Simulation summary

## TiPdS2 (space group P-6m2)
PET-OMat-S (machine-learned potential) results
mean atomic volume: 18 Å3/atom

## FeMo2Mn (space group F-43m)
PBEsol results
heat of formation: 0.1 eV atom⁻¹

## Na2CuRhCl6 (space group R3)
HSE06 results
ρ_calc: 2.971 g cm⁻³
nearest-neighbor distance averaged over all atoms: 2.390 Å
lattice parameter along the a axis: 6.624 Å
avg. NN distance at the Cu site (6 neighbors): 2.924 Å

## ordered ZnSe0.75Te0.25 (space group Pmm2)
r2SCAN results
ρ_calc: 5.388 g cm⁻³
nearest-neighbor distance averaged over all atoms: 2.479 Å
lattice parameter along the a axis: 4.092 Å
unit-cell parameter b: 8.184 Å
cell length c: 5.761 Å
avg. NN distance at the Zn site (4 neighbors): 2.504 Å

## strontium zincate (space group Pnma)
DD-r2SCANH results
computed min. direct gap: 5.020 eV
measured: SrZnO2 (Pnma): band gap = 3.95 eV (nanostructure, optical absorption edge)

## ordered In1.5Ga0.5S1.5Se1.5 (space group R3), (0001)-plane biaxial strain: -3%
r2SCAN results
out-of-plane strain normal to (0001): 2.669 %

## BiAs3S2Te4 (space group R3m)
rVV10 results
heat of formation: -0.1 eV atom⁻¹

## La3SbTe2 (space group Immm)
PBEsol results
heat of formation: -1.5 eV atom⁻¹

## YSc2AlN4 (space group R-3m)
PET-OMat-S (machine-learned potential) results
c44: 117.6 GPa
Poisson's ratio νH in the Hill approximation: 0.242
longitudinal wave velocity of the polycrystalline aggregate: 8.596 km s⁻¹
transverse wave speed cT in a polycrystalline solid: 5.015 km s⁻¹
θD from elastic constants: 732.9 K

## YPSe4 (space group P-1), external pressure of 0.5 GPa
HSE06+D3 results
computed bandgap energy: 2.1 eV

## V5Al (space group Cmmm)
LDA results
mean density of states in a window of roughly ±0.2 eV centred on EF: 0.960 states/eV per atom

## calcium tungsten oxide (space group I4_1/a), ε_[001] = -1%, uniaxial
r2SCAN results
computed min. direct gap: 4.597 eV

## LuCuSn (space group P6_3mc)
r2SCAN results
ρ_calc: 9.691 g cm⁻³
nearest-neighbor distance averaged over all atoms: 2.727 Å
lattice parameter along the a axis: 4.458 Å
cell length c: 7.114 Å
avg. NN distance at the Sn site (10 neighbors): 2.964 Å
measured: a = 4.464, c = 7.09 Å (powder and single-crystal XRD)

## Ti3Al3Si2C4 (space group P-3m1)
mBEEF results
mean density of states in a window of roughly ±0.4 eV centred on EF: 0.236 states/eV per atom

## wurtzite MgTe (space group P63mc), +1.5% biaxial strain in the (0001) plane
WC results
min. optical phonon freq. at Γ (imag. as negative): 37.71 cm^-1

## manganese(II) hexafluorotitanate (space group Fm-3m), +2% [111] uniaxial strain, lateral dimensions fixed
r2SCAN results
remark: without LO-TO splitting
highest-frequency Γ mode without LO–TO splitting: 626 cm^-1